Simulation summary

Q: What does DD-r2SCANH with spin-orbit coupling give for CsCu3S2 (space group P-3m1, no. 164)?
A: The computed E_gap is 3.03 eV.

Task: estimate the DD-r2SCANH result for Si2O3(OH)2·2H2O (space group Fdd2, no. 43).
Answer: computed E_gap 10.71 eV

Q: What does DFT (PBE) give for Sm5Tl3 (space group I4/mcm, no. 140) (remark: 4f levels left out)?
A: The computed E_gap is 0.00 eV.

Q: What does r2SCAN meta-GGA give for NiAl2 (space group Pnma, no. 62)?
A: The computed E_gap is 0.00 eV.

Q: What does HSE06 hybrid DFT give for double perovskite Cs2KAgF6?
A: The computed E_gap is 3.09 eV.

Task: estimate the DD-r2SCANH with spin-orbit coupling result for AgScS2 (space group R3m).
Answer: computed E_gap 2.35 eV

Q: What does HSEsol give for KAgTe2 (space group P4/mbm, no. 127)?
A: The computed E_gap is 0.56 eV.

Q: What does HSE06 hybrid DFT give for cesium metaperiodate (CsIO4) (space group I4_1/a, no. 88)?
A: The computed E_gap is 4.73 eV.

Q: What does r2SCAN meta-GGA give for Mg2Sc3SbO9 (space group P3)?
A: The computed E_gap is 4.20 eV.

Task: estimate the r2SCAN+rVV10 result for CsAgCrF6 (space group Imma).
Answer: computed E_gap 0.00 eV

Experimentally, AgInGeSe4 (tetragonal) has a band gap of 1.58 eV.
Q: What does HSE06+D3 give for AgInGeSe4 (space group I-4, no. 82)?
A: The computed E_gap is 1.93 eV.

Task: estimate the HSE06 hybrid DFT result for YCdSbTe (space group P3m1, no. 156).
Answer: computed E_gap 1.11 eV

Task: estimate the DFT-LDA result for SrRhH7 (space group C2, no. 5).
Answer: computed E_gap 1.96 eV

Task: estimate the r2SCAN meta-GGA result for Zr2Ni9Ir (space group P-4m2).
Answer: computed E_gap 0.00 eV

Q: What does HSE06 hybrid DFT give for YbIn2S4 (space group Cccm, no. 66)?
A: The computed E_gap is 1.52 eV.

Q: What does HSE06 hybrid DFT give for HgGa2Te4 (space group C2/m)?
A: The computed E_gap is 0.92 eV.

Q: What does r2SCANh give for CsNaCdTe2 (space group Cccm)?
A: The computed E_gap is 2.69 eV.

Task: estimate the HSE06 hybrid DFT result for RbHSO3 (space group R3m, no. 160).
Answer: computed E_gap 7.67 eV

Experiment gives TlNi2Se2 (I4/mmm) a band gap of 0 eV (metallic, no gap).
Q: What does r2SCAN+rVV10 give for TlNi2Se2 (space group I4/mmm, no. 139) (spin-unpolarized)?
A: The computed E_gap is 0.00 eV.

Q: What does DD-r2SCANH with spin-orbit coupling give for K2ThCl6 (space group I4/m, no. 87)?
A: The computed E_gap is 8.48 eV.

Task: estimate the r2SCAN meta-GGA result for CsRbZrF6 (space group F-43m, no. 216).
Answer: computed E_gap 7.87 eV

Task: estimate the HSE06 hybrid DFT result for Ba2CdH6 (space group Fm-3m, no. 225).
Answer: computed E_gap 2.53 eV

Q: What does HSE06 hybrid DFT give for Ca2AlSbN4 (space group I-4, no. 82)?
A: The computed E_gap is 3.40 eV.

Q: What does r2SCAN meta-GGA give for Dy4MoAl7 (space group F-43m, no. 216) (remark: 4f levels left out)?
A: The computed E_gap is 0.00 eV.

Q: What does r2SCAN meta-GGA give for GdBe2Si2 (space group I4/mmm, no. 139)?
A: The computed E_gap is 0.00 eV.

Task: estimate the r2SCAN meta-GGA result for Cu6CdO8 (space group Fm-3m, no. 225).
Answer: computed E_gap 0.00 eV

Task: estimate the HSE06 hybrid DFT result for Ag2PdBr6 (space group P-31c, no. 163).
Answer: computed E_gap 0.73 eV

Q: What does r2SCAN meta-GGA give for TiTe2O6 (space group P2_1/c, no. 14)?
A: The computed E_gap is 1.98 eV.

Q: What does G0W0 with spin-orbit coupling give for ZnTaO3F (space group Pc)?
A: The computed E_gap is 6.08 eV.

Task: estimate the r2SCAN meta-GGA result for La2Ni9Zn2Al6 (space group R-3m, no. 166).
Answer: computed E_gap 0.00 eV

Task: estimate the HSE06 hybrid DFT result for KZnP (space group P-6m2).
Answer: computed E_gap 1.65 eV

Task: estimate the HSE06 hybrid DFT result for WSCl (space group F-43m, no. 216).
Answer: computed E_gap 1.93 eV